At the HSE06 hybrid DFT level, monoclinic Al₃Te₂Se₂ (C2/m, #12) (in the Sc₃Te₂Se₂ lattice) shows a calculated E_gap of 0.00 eV. At the SevenNet-0 (machine-learned potential) level, Cu2CdSnO4 (Imm2) (remark: not the ground state) shows a formation energy of -0.76 eV atom⁻¹. According to HSE06 hybrid DFT, trigonal Lu₃Cu₃SeS₅ (P31m, #157) has a length of lattice vector a of 6.767 Å, a c-axis lattice parameter of 6.172 Å, a mass per unit volume of 6.478 g/cm^3, a mean nearest-neighbour distance of 2.411 Å, a shortest S–neighbor distance in the first coordination shell of 2.301 Å and a longest S–neighbour distance in the first coordination sphere of 2.365 Å. According to DFT (PBEsol), AgAu5P (P4/mmm) (on the lattice of MgAu5P) has a mean nearest-neighbour distance of 2.658 Å and a ⟨d⟩ from the Ag site to its 12 NNs of 2.903 Å. At the r2SCAN meta-GGA level, tetragonal Ba₂TeSe₂ (I4/mmm, #139) shows a mean atomic volume of 34.9 Å³ per atom. At the HSE06 hybrid DFT level, triclinic La₂PdAuAg₄ (P1, #1) shows a N(E) within ~0.4 eV of EF of 0.305 states/eV per atom. At the B3PW91 level, triclinic C₆H₄ClN₃ (P1̄, #2) (at p = 1.5 GPa) shows a calculated Eg^dir of 4.101 eV. At the r2SCAN+rVV10 level, monoclinic IrSnTe (P2₁/c, #14) (remark: doubtful: it includes the strain energy of another functional's geometry) shows a formation energy of -0.43 eV atom⁻¹. At the r2SCAN meta-GGA level, tetragonal Ta₂PdSb₃ (P4̄m2, #115) (in the Hf₂PdSb₃ lattice) shows an elastic constant C33 of 170.3 GPa, an elastic constant C44 of 41.03 GPa, a Poisson's ratio (Voigt–Reuss–Hill average) of 0.291, an isotropic aggregate VP of 3.854 km/s, a polycrystalline shear wave velocity of 2.091 km/s and a ΘD (elastic) of 247.7 K. At the HISS+SOC level, monoclinic Ti₆AlGa₂N₃ (C2/m, #12) (in the Zr₆AlGa₂N₃ lattice) shows a calculated E_gap of 0.00 eV. At the PBEsol+DMFT level, tetragonal MoB (I4₁/amd, #141) shows a maximum dynamically screened moment of a d shell in the paramagnetic state of 0.052 Bohr magnetons, an instantaneous d-shell moment (maximum over sites) of 1.716 Bohr magnetons and a QP mass enhancement of 1.082. At the r2SCAN+rVV10 level, ReTe2 (P-6m2) shows a N(E) within ~0.2 eV of EF of 0.694 states/eV per atom. At the HISS level, tetragonal LaNiO₂ (P4/mmm, #123) shows a magnetization M of 0.25 μ_B/atom. According to SCAN+rVV10, monoclinic ordered PbZnS₀.₅Se₁.₅ (Cm, #8) has a mean atomic volume of 24.2 Å³ per atom. According to r2SCAN meta-GGA, orthorhombic PdNi₂B (Cmcm, #63) has a formation energy of -0.21 eV atom⁻¹. When NbB2 (P6/mmm) is measured, the Young's modulus is 630 GPa. According to CHGNet 0.3.0 (machine-learned potential), AlB2-type NbB2 (P6/mmm) has a Hill shear modulus of 50.48 GPa, a Young's modulus (Voigt–Reuss–Hill average) of 143.1 GPa, an elastic constant C11 of 374.8 GPa, an elastic constant C12 of 275.2 GPa, an elastic constant C13 of 265.3 GPa and an elastic constant C33 of 289.8 GPa. In the lab, Lu3NbO7 (alloy, Fm-3m) shows a band gap of 3.8 eV (absorption edge in optical transmission). At the DFT-LDA level, orthorhombic Lu₃NbO₇ (Pnma, #62) shows a calculated E_gap of 2.82 eV. At the r2SCAN meta-GGA level, tetragonal BeMg₄Te₅ (I4̄, #82) shows a Hill shear modulus of 17.09 GPa, a Young's modulus (Voigt–Reuss–Hill average) of 45.08 GPa, an elastic constant C11 of 60.09 GPa, an elastic constant C12 of 29.66 GPa and an elastic constant C13 of 34.33 GPa. At the r2SCAN meta-GGA level, bilayer Ruddlesden–Popper La₃Co₂O₇ (remark: doubtful: the run may have ended in a false, metastable or unconverged electronic or spin state) shows a magnetization M of 0.22 μ_B/atom. Measurements on unstrained ZnSnO3 (R3c) find a band gap of 3.4 eV. According to HSE06 hybrid DFT, LiNbO3-type ZnSnO₃ (uniaxial [11̄00] strain of +1.2%) has a calculated E_gap of 3.10 eV. At the DFT (PBEsol) level, tetragonal Hf₂Mn (I4/mmm, #139) shows a ΘD (elastic) of 202.0 K. Measurements on BiSeI (Pnma) find a smallest direct gap of 1.39 eV (film, room-temperature photoluminescence peak). At the DFT-LDA level, monoclinic BiSeI (P2₁/m, #11) (+1% isotropic strain within the (100) plane) shows a calculated Eg^dir of 1.315 eV. At the MACE-MPA-0 (machine-learned potential) level, La3HgO (Pm-3m) shows a mean atomic volume of 25.5 Å³ per atom. At the HSE06 hybrid DFT level, monoclinic ordered Hg₀.₂Zn₀.₈S₀.₄Te₀.₆ (Cm, #8) shows a ⟨d⟩ from the Hg site to its 4 NNs of 2.703 Å.